{"formula": "MgInAlTe4", "sg": "#82", "xc": "HISS+SOC", "cell volume per atom [A^3/atom]": 34.3}
{"formula": "Sr2Ir2InSi", "sg": "#99", "xc": "HSEsol+SOC", "cell volume per atom [A^3/atom]": 23.7}
{"formula": "Sn2C", "sg": "Fm-3m", "xc": "hybrid DFT (HSE06)", "cell volume per atom [A^3/atom]": 20.8}
{"formula": "YCoF6", "sg": "#148", "xc": "MACE-MPA-0 (machine-learned potential)", "cell volume per atom [A^3/atom]": 17.0}
{"formula": "CsNa2I3", "sg": "#164", "xc": "DFT (LDA)", "cell volume per atom [A^3/atom]": 36.2}
{"formula": "MgNi2Al", "sg": "#194", "xc": "hybrid DFT (HSE06)", "cell volume per atom [A^3/atom]": 13.9}
{"formula": "LiTlC", "sg": "#216", "xc": "PET-OMat-S+D3(BJ) (machine-learned potential)", "cell volume per atom [A^3/atom]": 14.0}
{"formula": "PtPdAgSi", "sg": "P4mm", "xc": "MS-PBEl", "cell volume per atom [A^3/atom]": 14.8}
{"formula": "PbS2", "sg": "#58", "xc": "DFT (r2SCAN)", "cell volume per atom [A^3/atom]": 28.1}
{"formula": "AlB3N4", "sg": "#115", "case": "(001) in-plane biaxial strain of +1.2%", "xc": "SG4", "cell volume per atom [A^3/atom]": 7.0}
{"formula": "Ca2LaRuO6", "sg": "P-1", "xc": "DFT-PBEsol", "remark": "not the ground state", "cell volume per atom [A^3/atom]": 13.6}
{"formula": "Y2ZnSb", "sg": "#38", "xc": "DFT-PBEsol", "cell volume per atom [A^3/atom]": 24.5}
{"formula": "alpha-Zr2N2S", "xc": "DFT-PBEsol", "cell volume per atom [A^3/atom]": 14.2, "expt.": "volume 14.43 Å³/atom (diffraction)"}
{"formula": "NiIn2", "sg": "Fm-3m", "xc": "DFT (LDA)", "cell volume per atom [A^3/atom]": 18.4}
{"formula": "InTi5", "sg": "#187", "case": "under 10 GPa pressure", "xc": "OFR2", "cell volume per atom [A^3/atom]": 16.5}
{"formula": "2H-WS2", "xc": "rev-vdW-DF2", "cell volume per atom [A^3/atom]": 18.0, "expt.": "volume 17.68 Å³/atom (diffraction)"}
{"formula": "ZrTi5W2Zn4", "sg": "#139", "xc": "PET-OMat-S (machine-learned potential)", "cell volume per atom [A^3/atom]": 16.4}
{"formula": "Au2ScBO4", "sg": "#82", "xc": "optPBE-vdW", "cell volume per atom [A^3/atom]": 12.7}
{"formula": "AlB2N3", "sg": "#8", "case": "(001) in-plane biaxial strain of -1%", "xc": "rev-vdW-DF2", "cell volume per atom [A^3/atom]": 8.6}
{"formula": "SrHgIn2Ge", "sg": "#107", "case": "(110) in-plane biaxial strain of -0.8%", "xc": "DFT (r2SCAN)", "cell volume per atom [A^3/atom]": 26.4}
{"formula": "NbVMo2", "sg": "#44", "xc": "BEEF-vdW", "cell volume per atom [A^3/atom]": 15.8}
{"formula": "NaBiS2", "sg": "#166", "xc": "DFT (r2SCAN)", "cell volume per atom [A^3/atom]": 30.5}
{"formula": "ScHf2Rh3", "sg": "P4/mmm", "xc": "HISS", "cell volume per atom [A^3/atom]": 17.0}
{"formula": "Y3AsTe2", "sg": "#164", "case": "(0001) in-plane biaxial strain of +0.75%", "xc": "PET-OMat-S (machine-learned potential)", "cell volume per atom [A^3/atom]": 27.9}